{"formula": "Mg3Be4S3Te4", "sg": "R3m", "xc": "PBEsol", "volume [Å³/atom]": 22.5}
{"formula": "C7H12Cl6N6O6", "sg": "C2", "xc": "vdW-DF-cx", "volume [Å³/atom]": 11.2, "measured": "volume 12.30 Å³/atom (295 K, diffraction)"}